Simulation summary

Crystal & Space group & Case & Theory & Remark & Result \\
\hline
shcherbinaite (V$_{2}$O$_{5}$) & - & - & r2SCAN+U & - & magnetic moment 0.00 μB per atom \\
TbCoSi$_{3}$ & #107 & - & DFT-r2SCAN & - & atomic volume 15.5 Å^3/atom \\
Zr4O4Se3S & R3 & N on O's site & r2SCAN, against HSE06's band edges & - & E$_{C}$ − E$_{D}$ 2.44 eV; acceptor transition level of the dopant relative to the valence-band maximum 0.62 eV; depth of the deepest CTL from the closest band edge 0.62 eV \\
Y$_{3}$Pd$_{3}$Ga$_{8}$(130) surface & #71 & - & DFT-r2SCAN & - & surface energy σ 1.32 J/m² \\
Cs$_{3}$Y$_{2}$I$_{9}$ & #194 & - & PBEsol ΔSCF, scaled to measurement & - & predicted lowest Ce³⁺ 4f → 5d excitation energy 3.15 eV \\
Mn$_{3}$Po(SeO$_{3}$)$_{8}$ & #2 & - & DFT-HSE06 & - & formation energy per atom -0.95 eV per atom \\
SrCu$_{2}$GeSe$_{4}$ & #152 & - & DFT-HSE06 & - & calculated band-gap energy 1.63 eV \\
La$_{2}$Bi$_{3}$RhTe$_{9}$ & #157 & - & r2SCAN+rVV10 & without spin-orbit coupling & calculated band-gap energy 0.73 eV \\
NaHf$_{2}$Ta$_{4}$Bi$_{2}$ & #47 & - & DFT-r2SCAN & - & atomic volume 23.8 Å^3/atom \\
AlSiCN & #25 & - & DFT-r2SCAN & - & magnetic moment 0.00 μB per atom \\
TaV2In2C2 & P-3m1 & - & DFT-PBEsol & - & K$_{0}$ 161 GPa \\
TlInS$_{2}$-III & - & - & r2SCAN+rVV10 & - & magnetic moment 0.00 μB per atom \\
GdTaO$_{4}$ & #14 & - & HSE06, on the structure from r2SCAN, of the electrons alone, at long wavelengths & - & optical birefringence 0.047; refractive index 2.096 \\
Sc$_{3}$Se$_{3}$S & #214 & - & DFT-r2SCAN & - & formation energy per atom -2.00 eV per atom \\
CaFeMoSb$_{2}$(PO$_{4}$)$_{6}$ & #146 & - & r2SCAN+U & - & K$_{0}$ 69 GPa \\
W$_{3}$TeSe$_{5}$(313) surface & #36 & - & r2SCAN+rVV10 & may be polar & surface energy σ 1.08 J/m² \\